[r2SCAN meta-GGA] MnPtGe in Pnma: magnetic moment = 0.00 μB/atom; vs observed: MnPtGe (P-62c): saturation moment per atom 1.1 μB (powder, 1.8 K, SQUID magnetometry)
[GGA-PBEsol] HfTi3N5 in Cmcm: magnetic moment = 0.00 μB/atom